Simulation summary

According to r²SCAN+D3(BJ), trigonal Hf2S6Ti (space group #164) has a density of 5.204 g/cm³, a mean distance to the nearest neighbour of 2.498 Å, a lattice constant a of 3.557 Å, a lattice constant c of 17.39 Å and a mean distance from the S site to its 3 nearest neighbours of 2.498 Å.
According to r2SCAN meta-GGA, ScTaGa2 (space group Pmm2) (remark: doubtful: it includes the strain energy of another functional's geometry) has a formation energy of -0.21 eV/atom.
At the PBE+D3(BJ) level, monoclinic Br4CaCd (space group #10) (+1.5% uniaxial strain parallel to [001]) (remark: without LO-TO splitting) shows a highest zone-center phonon of 224 cm-1.
At the DFT (PBEsol) level, monoclinic O10Ta3V (space group #6) ((100) in-plane biaxial strain of -0.75%) (remark: doubtful) shows a shortest distance from Ta to its first shell of neighbours of 1.833 Å.
At the SevenNet-0+D3(BJ) (machine-learned potential) level, GaAl3PSbAs2 (space group Amm2) (+2.4% biaxial strain in the (001) plane) shows an energy relative to the unstrained cell of 6.996 meV/atom and a mean in-plane stress, positive in tension of 1.995 GPa.
According to HSE06 hybrid DFT, cubic perovskite BaRuO3 (space group Pm-3m) has a magnetic moment of 0.40 μB/atom. In experiments on it, the saturation moment per atom is 0.16 μB (3C cubic perovskite).
According to rev-vdW-DF2, trigonal cadmium(II) chloride (space group #164) has a density of 4.071 g/cm³, a mean distance to the nearest neighbour of 2.657 Å, a lattice constant a of 3.858 Å, a lattice constant c of 5.801 Å and a mean distance from the Cd site to its 6 nearest neighbours of 2.657 Å. Measurements on CdCl2 (R-3m) find a density of 4.05 g/cm³ (given as relative density).
At the PET-OMat-S (machine-learned potential) level, tetragonal barium indium niobate (space group #123) (remark: without LO-TO splitting) shows a highest zone-center phonon of 694 cm-1.